First-principles data

According to PBEsol, CoCuAl4 in R-3m (on the lattice of PtCuAl4) has a DOS within ~0.2 eV of EF of 0.506 states/eV per atom, a direction-averaged Drude plasma frequency of 6.038 eV, a ħω_p,ab of 6.374 eV, a c-axis unscreened plasma energy of 5.302 eV, a direction-averaged resistivity scaling figure of merit (ρ0λ) of 9.774 10⁻¹⁶ Ω m² and a basal-plane ρλ of 8.997 10⁻¹⁶ Ω m².

According to HSE06, ZnTlAlSe3Te in #1 (biaxially strained by -1% in the (001) plane) has a V/N of 27.7 Å³/atom.

According to optB88-vdW, Ag2SnSTe2 in #156 has a ΔEf of -0.16 eV atom⁻¹.

According to PET-OMAD-S (machine-learned potential), HfAuIn in #216 has a G_VRH of 56.40 GPa, a Young's modulus (Voigt–Reuss–Hill average) of 147.1 GPa, an elastic stiffness coefficient c11 of 184.6 GPa, an elastic stiffness coefficient c12 of 95.21 GPa, an elastic stiffness coefficient c44 of 65.89 GPa and a Poisson's ratio from the Hill-averaged bulk and shear moduli of 0.304.

According to HSE06, Zr3Zn in #221 has a frequency of the lowest Γ-point optical mode (negative values denote imaginary frequencies) of 147.8 cm⁻¹.

According to r2SCAN, Ca3MgO4 in Cmmm (-0.8% uniaxial strain along [001]) has a static εr of 17.2. Experimentally, Ca3MgO4 (alloy, Fm-3m) has a static permittivity of 10 (film, 15 nm, capacitance-voltage).

According to HSE06, HfTiMnNi in #99 has a ΔEf of 0.02 eV atom⁻¹.

According to SevenNet-l3i5 (machine-learned potential), Ca2CuZnO4 in #123 has a V/N of 15.2 Å³/atom.